Computed values

- Cs₄Cd₂SnSi [Amm2]: PBEsol average volume per atom 41.5 Å^3/atom
- Zr₂PtS₆ [P3̄m1], +1% uniaxial strain along [1-100]: rVV10 average volume per atom 21.9 Å^3/atom
- Cs₃Au₂Br [Immm]: LDA average volume per atom 42.0 Å^3/atom
- CaTiF6 [Fm-3m], +2% uniaxial strain along [110]: PBEsol average volume per atom 17.5 Å^3/atom [measured: unstrained CaTiF6 (R-3m): volume 16.99 Å³/atom (diffraction)]
- CaCo₂SiSb [I4mm]: r2SCAN+rVV10 average volume per atom 16.8 Å^3/atom
- CuAl2-type CuIn2 [I4/mcm]: r2SCAN average volume per atom 19.5 Å^3/atom
- Hf₂CuGe [P4/mmm]: MACE-MPA-0 (machine-learned potential) average volume per atom 17.3 Å^3/atom
- SbAsN₆ [R3]: r2SCAN-L average volume per atom 11.9 Å^3/atom
- ZrSn₃O₈ [I4̄2m]: r2SCAN average volume per atom 11.4 Å^3/atom
- Sc2SeI4 [I4/mmm]: LDA average volume per atom 27.7 Å^3/atom
- InHf₂Ti [P4/mmm]: mBEEF average volume per atom 20.2 Å^3/atom
- Cd6SeTe5 [P-4m2]: WC average volume per atom 33.3 Å^3/atom
- Cs₂RhClBr₅ [I4mm]: HSE12s average volume per atom 35.1 Å^3/atom
- BaZnGa₃ [I4̄m2]: optB86b-vdW average volume per atom 22.0 Å^3/atom
- NiAg7 [Fm-3m]: LAK average volume per atom 18.2 Å^3/atom
- Co₂AlGe₂ [P3̄m1]: r2SCAN average volume per atom 13.2 Å^3/atom
- Ca3AgGa2 [P4/mmm]: r2SCAN average volume per atom 24.5 Å^3/atom
- InGa₆N₇ [R3m]: PBEsol average volume per atom 11.9 Å^3/atom
- Na₂Li₄PSb [Pmm2]: optPBE-vdW average volume per atom 20.8 Å^3/atom
- MgCd₄S₂Se₃ [R3m]: HSE06 average volume per atom 27.0 Å^3/atom
- L12-ordered Au₃Cu: MS1 average volume per atom 15.6 Å^3/atom [measured: volume 15.76 Å³/atom (diffraction)]
- Cd₃ZnTe₄ [Amm2], +3% uniaxial strain along [100]: PBEsol average volume per atom 32.8 Å^3/atom
- PdNi₂Al [P4/mmm]: r2SCAN average volume per atom 12.2 Å^3/atom
- Ti₂CN₄ [P3̄m1]: MACE-MPA-0 (machine-learned potential) average volume per atom 10.7 Å^3/atom
- aluminum telluride [I4₁md]: PET-OMAD-S (machine-learned potential) average volume per atom 34.9 Å^3/atom
- MoIr3 [P63/mmc]: r2SCAN average volume per atom 14.4 Å^3/atom [measured: volume 14.29 Å³/atom (diffraction)]
- niobium arsenide [I4₁md], +2% biaxial strain in the (110) plane: r2SCAN average volume per atom 18.2 Å^3/atom [measured: unstrained NbAs (I41md): volume 17.39 Å³/atom (diffraction)]
- SnGe₂ [P3̄m1]: HSE12 average volume per atom 26.6 Å^3/atom
- Al2PSb [P3m1], at 1 GPa: PBEsol+D3 average volume per atom 23.9 Å^3/atom
- LiNbS₃ [R3c]: MS-B86bl average volume per atom 20.0 Å^3/atom
- Sr2TeCl2 [P-3m1]: r2SCAN+D3(BJ) average volume per atom 31.6 Å^3/atom
- NiAs-type PtSn [P6₃/mmc]: rVV10 average volume per atom 21.6 Å^3/atom [measured: volume 19.78 Å³/atom (diffraction)]